DFT (r2SCAN) run on CrHgF6 (R-3, No. 148) finished: maximum site-projected spin moment = 1.721 μB
PBEsol+D3 run on H2CdO2 (Cm) finished: calculated largest spacing between adjacent energy levels near the Fermi level = 1.639 eV, calculated energy gap between occupied and unoccupied states = 1.639 eV; vs experiment: H2CdO2 (P-3m1): band gap 4.45 eV (nanostructure, 40 nm, optical absorption)
DFT-PBEsol run on VN (I41md) finished: mean atomic volume = 8.3 Å^3/atom; vs experiment: VN (Fm-3m): volume 8.82 Å³/atom (293 K, diffraction)
hybrid DFT (HSE06) run on CuPtLa2Mg4 (Amm2, No. 38), copper-site manganese, 1 out of 4 (remark: doubtful: it includes the strain energy of another functional's geometry) finished: ΔE_sub = 3.34 eV
hybrid DFT (HSE06) run on La5As4S (Fmmm, No. 69) finished: DOS within ~0.4 eV of EF = 0.196 states/eV per atom
PET-OMat-S+D3(BJ) (machine-learned potential) run on cubic cadmium peroxide (Pa-3, No. 205), neutral vacant cadmium site, 24-site supercell, μ_Cd at the Cd-rich limit finished: energy of formation = 3.67 eV
DFT (r2SCAN) run on CuNb2 (I4/mcm, No. 140), (101)-oriented surface, 5.7 Å thick finished: surface energy σ = 2.39 J m⁻²
DFT (r2SCAN) run on CrTa2Ba3O9 (P-3m1, No. 164) finished: formation energy per atom = -3.13 eV atom⁻¹
DFT (r2SCAN) run on NiCoCa2N2 (Pmmm, No. 47), neutral helium interstitial, supercell of 24 atoms finished: degree of spin polarisation around EF = -30.81 %, net spin magnetic moment per cell = 11.4 μB, maximum site-projected spin moment = 1.819 μB
SOGGA run on AlBiO3 (Pcca, No. 54), (001)-oriented surface, 14.7 Å thick finished: E_vac − E_CBM = 3.53 eV
r²SCAN+D3(BJ) run on Sn2GaIn (P4/mmm, No. 123), indium-site thallium, 1 out of 8 (remark: doubtful: the cells may differ in a second way, such as a distortion that only some of them made, so their differences needn't come from the stated change) finished: ΔE_sub = 0.57 eV
rev-vdW-DF2 run on Sn3Ag4Ba2Ge (P-4m2, No. 115) finished: DOS within ~0.4 eV of EF = 0.471 states/eV per atom
DFT (r2SCAN) run on magnesium selenite (Pnma, No. 62), oxygen-site phosphorus (site 2 of 2), 1 out of 24 finished: a-axis lattice constant = 6.039 Å, cell length b = 7.714 Å, unit-cell edge length c = 5.072 Å, mean distance between the dopant and the closest atom = 2.183 Å, relative change in volume per atom = 4.471 %
DFT (LDA) run on Zr5BN4 (I4/m, No. 87), zirconium-site tantalum (next to 1 B and 5 N), 1 out of 15 (remark: doubtful: it includes the strain energy of another functional's geometry) finished: ΔE_sub = 1.37 eV
DFT (r2SCAN) run on CaSr4Ba7 (P-3m1, No. 164), (10-10)-oriented surface, 17.5 Å thick finished: work function = 2.35 eV
SevenNet-l3i5 (machine-learned potential) run on Hg2SnCs2Te4 (P-1, No. 2), neutral vacant mercury site, 36-atom cell, μi = μi(pure element) finished: energy of formation = -0.07 eV